Computed values

- MgPd5 in Cmmm, under 3 GPa: HSE06 density of states within about 0.2 eV of the Fermi level 0.585 states/eV per atom
- YAlSe3 in R3m: HSE06+D3 volume 24.8 Å³ per atom
- AlN in F-43m, -1.5% biaxial strain in the (001) plane: GGA-PBEsol volume 10.3 Å³ per atom [measured: unstrained AlN (P63mc): volume = 10.43 Å³/atom (diffraction)]
- Ca2YS3 in P-3m1: SCAN+rVV10 density of states within about 0.2 eV of the Fermi level 0.216 states/eV per atom
- Ge2SSe2Te in P3m1: HSE06 density of states within about 0.2 eV of the Fermi level 0.253 states/eV per atom
- Cd2InAl3O8 in R-3m: GGA-PBEsol (remark: without LO-TO splitting) highest zone-center phonon frequency 697 cm⁻¹
- BaSrAl2Ga2O8 in P-3: HSE06 calculated smallest direct gap 5.398 eV
- CaHgO2 in P6_3/mmc: MS0 hole mass (harmonic mean over directions) 1.307 m_e
- Sr2PtZn in Amm2: r²SCAN resistivity at 300 K 21.0 μΩ cm
- LaCu2Ga2 in I4/mmm: PET-OMat-S (machine-learned potential) lowest optical phonon at the zone centre (negative if imaginary) 32.48 cm⁻¹
- Cr2InB2 in Cmmm: GGA-PBEsol bulk modulus 197 GPa
- AgCuZnGeTe4 in I-4, (001) plane strained biaxially by +1.5%, remaining dimensions unchanged: r²SCAN (remark: without LO-TO splitting) highest zone-center phonon frequency 211 cm⁻¹
- RbIO3 in R3m: SCAN+rVV10 volume 17.8 Å³ per atom [measured: RbIO3 (Pm-3m): volume = 18.47 Å³/atom (diffraction)]
- Zn2SnTe2Se2 in P2: HISS calculated band gap 0.90 eV
- 2H-WS2 in P6_3/mmc, biaxial ε_∥ = -0.75%, (0001) plane: HSE06+D3(BJ) calculated band gap 1.59 eV [measured: unstrained WS2 (P63/mmc): band gap = 1.35 eV (indirect)]
- HgZnS2 in Pna2_1: vdW-DF3-opt1 formation energy -0.54 eV per atom
- CaCu2SiS4 in I-42m: mBJ calculated smallest direct gap 2.639 eV
- WNbS2Te2 in Cm: rVV10 density of states within about 0.4 eV of the Fermi level 0.482 states/eV per atom, highest zone-centre vibration of the computed cell 356.2 cm⁻¹
- NbMnFeSn in F-43m: r2SCAN+SOC calculated band gap 0.27 eV
- HfSnGe2O8 in Cmmm: LDA hole mass (harmonic mean over directions) 1.502 m_e
- BaAu3Si in I4mm: HSE06 (remark: doubtful: it includes the strain energy of another functional's geometry) formation energy -0.52 eV per atom
- CsAuZnTe2 in Cmme: r²SCAN lowest optical phonon at the zone centre (negative if imaginary) 27.21 cm⁻¹
- NbGe2 in Fddd: SOGGA formation energy -0.48 eV per atom [measured: NbGe2 (P6222): formation enthalpy = -20.8 kcal/mol (298 K)]
- GaB2N2P in I-4m2, -1.2% biaxial strain in the (001) plane: PBEsol+D3 energy relative to the unstrained cell 3.881 meV/atom, mean in-plane stress, positive in tension -5.023 GPa
- MnAu2 in I4/mmm: r²SCAN (remark: without LO-TO splitting) highest zone-center phonon frequency 177 cm⁻¹
- BaCaOS in P6_3mc: PBEsol+U elastic constant C33 65.71 GPa, elastic constant C44 24.37 GPa, Poisson's ratio (Hill average) 0.339, longitudinal speed of sound in a polycrystal 4.573 km/s, transverse speed of sound in a polycrystal 2.260 km/s, elastic Debye temperature 258.0 K
- CaAg2In in Fm-3m, at 1.5 GPa: rSCAN density of states within about 0.2 eV of the Fermi level 0.414 states/eV per atom, mean Fermi velocity 8.374 10⁵ m/s
- Al2GeO5 in Cmcm: GGA-PBEsol static dielectric constant 11.6
- Be3CdZn2Se6 in P3m1: r2SCAN+D3(BJ)-ATM volume 20.6 Å³ per atom
- Pd2GaAl2 in P-3m1: r²SCAN resistivity from phonons at 300 K (in the basal plane) 6.576 μΩ cm, resistivity from phonons at 300 K (along c) 11.05 μΩ cm, electron-phonon coupling constant λ 0.232, electrons' mean free path at 300 K 20.37 nm
- Ga3BN2P2 in Pm: revM06 volume 13.5 Å³ per atom
- Co2C in Pnnm, biaxial ε_∥ = -0.75%, (001) plane: HSE06 volume 8.6 Å³ per atom [measured: unstrained Co2C (Pnnm): volume = 9.38 Å³/atom (diffraction)]